Computed values

- Mn-Fe-Co compound MnFe$_2$Co in P4mm, (110) slab, film thickness 7.9 Å: DFT-r2SCAN (remark: doubtful) work function 4.78 eV
- Fe2CoNi in Imm2, (100) surface, 7.4 Å film: DFT-r2SCAN work function 4.17 eV
- rock-salt TiN in Fm-3m, (001) surface, 4.2 Å film: DFT-PBE work function 2.62 eV [experimental value: TiN (Fm-3m): work function = 3.74 eV]
- TiPtSi$_2$ (titanium platinum silicide) in Pmn2$_1$, (100) slab, film thickness 8.1 Å: DFT-PBE work function 4.40 eV
- phi-AgIn$_2$(101) surface, film thickness 11.2 Å: DFT-PBEsol work function 4.13 eV
- TaNb$_2$C$_3$ (tantalum niobium carbide) in Immm, (010) slab, film thickness 6.7 Å: DFT-r2SCAN work function 3.49 eV
- insizwaite (platinum dibismuthide), (001) slab, film thickness 10.3 Å: DFT-PBE work function 4.08 eV
- delafossite copper indium oxide(10-10) surface in R-3m, film thickness 3.8 Å: DFT-PBEsol work function 5.46 eV
- tungsten silicide (WSi$_2$), slab model of the (0001) surface, thickness ≈ 9 Å: RPBE work function 4.14 eV
- cubic rhodium monosilicide(001) surface in P2$_1$3, film thickness 9.4 Å: DFT-PBE work function 4.53 eV
- SrSnP (strontium tin phosphide), slab model of the (100) surface, film thickness ~9 Å, plane indexed on the ordered lattice, Ga replacing the outermost Sn atoms: r²SCAN+rVV10 work function 3.14 eV
- indium metal (In) in I4/mmm, (100) slab, film thickness 13.4 Å: DFT (LDA) work function 4.15 eV [experimental value: In (I4/mmm): work function = 4.15 eV (polycrystal)]
- Al$_2$CS(11-20) surface in R-3m, film thickness 4.8 Å: DFT-PBEsol work function 4.07 eV
- Pd in Fm-3m, (111) surface, 6.8 Å film: DFT-PBE work function 5.25 eV [experimental value: work function = 5.55 eV ((111) face)]
- copper germanium selenide (Cu$_2$GeSe$_3$) in Cc, (010) slab, film thickness 6.0 Å: PBEsol+D3(BJ) work function 5.32 eV
- HfNi$_2$Si$_2$ (hafnium nickel silicide) in I4/mmm, (100) slab, film thickness 3.7 Å: DFT-PBEsol work function 4.48 eV
- ordered Ta$_{0.5}$Nb$_{0.5}$P(010) surface in Pmm2, film thickness 5.0 Å: DFT-PBEsol work function 4.70 eV
- InPN$_2$ in P3m1, isolated sheet, 3 monolayers: DFT (LDA) (remark: doubtful) work function 5.12 eV
- BaNi2P2 in I4/mmm, (101) surface, 11.3 Å film: DFT-PBE work function 4.15 eV
- C49 TiSi2 in Cmcm, (100) surface, 3.5 Å film: DFT (LDA) work function 4.58 eV [experimental value: TiSi2 (Fddd): work function = 3.95 eV]
- ordered W$_{0.5}$Mo$_{0.5}$(001) surface in Imma, film thickness 4.4 Å: DFT-PBEsol work function 4.56 eV
- 4H-Cu in P63/mmc, (0001) surface, 14.7 Å film: PBE+D4 work function 4.76 eV [experimental value: Cu (phase not stated): work function = 4.65 eV (polycrystal or average over low-index faces)]
- ReRu in P-3m1, (10-10) surface, 9.5 Å film: DFT-PBE work function 4.69 eV
- tantalum monophosphide (TaP) in I4$_1$md, (110) slab, film thickness 4.7 Å: DFT-PBEsol work function 4.66 eV